optB88-vdW predicts that K₃SbS₄ (potassium thioantimonate) (Cmc2₁) (remark: without LO-TO splitting) has a highest Γ-point phonon frequency of 352 cm^-1. In the lab, K3SbS4 (Cmc21) shows a highest zone-centre phonon of 390 cm⁻¹ (powder, Raman).

DFT-LDA predicts that skutterudite cobalt triarsenide has a cell parameter a of 8.089 angstrom. Experiment gives it a = 8.195 Å (diffraction).

revPBE+D3 gives MgTa₂O₆ (magnesium tantalate) (P4₂/mnm) an electronic part of the relative permittivity (εel) of 5.04.

HSE06 hybrid DFT gives SrMgF₄ (strontium magnesium fluoride) (P2₁) (structure relaxed at the r²SCAN level) a calculated direct band gap of 9.09 eV.